Computed values

formula  symmetry  method  result  lab value
gadolinium thorium telluride GdThTe6  Amm2, orthorhombic  r2SCAN+rVV10  density 7.72 g/cm³; energy above competing phases 4 meV/atom; cohesive energy 4.33 eV/atom; states at Fermi level 0.22 per eV per atom  -
intermetallic LaSn  Pnma, orthorhombic  DFT (PBE)  volume 32.3 Å³ per atom  -
manganese iron antimonide Mn2FeSb2  Ibam, orthorhombic  r2SCAN meta-GGA  largest atomic moment 4.21 μB; magnetisation 0.68 T; size of the spin polarisation at Fermi level 72 %; lead of parallel spins over the best other order -98 meV per magnetic atom  -
O4SSr  I41/amd, tetragonal  HSE06 hybrid DFT  volume 14.2 Å³ per atom  O4SSr (Pnma): volume 12.83 Å³/atom (diffraction)
CoGe2O6Rb  C2/c, monoclinic  r2SCAN+rVV10  density 5.00 g/cm³; energy above competing phases 142 meV/atom; cohesive energy 4.79 eV/atom  -
BaHK2Sb  P4/mbm, tetragonal  HSEsol  magnetic moment 0.00 μB per atom  -
CsCl-type RbBr  Pm-3m  r2SCAN+rVV10  bulk modulus 20 GPa  bulk modulus 14.8 GPa (CsCl structure, high-pressure phase, equation-of-state fit extrapolated to zero pressure, high-pressure X-ray diffraction)
rubidium cadmium indium phosphide RbCdIn2P3  P3m1, trigonal  r2SCAN meta-GGA  volume 27.1 Å³ per atom  -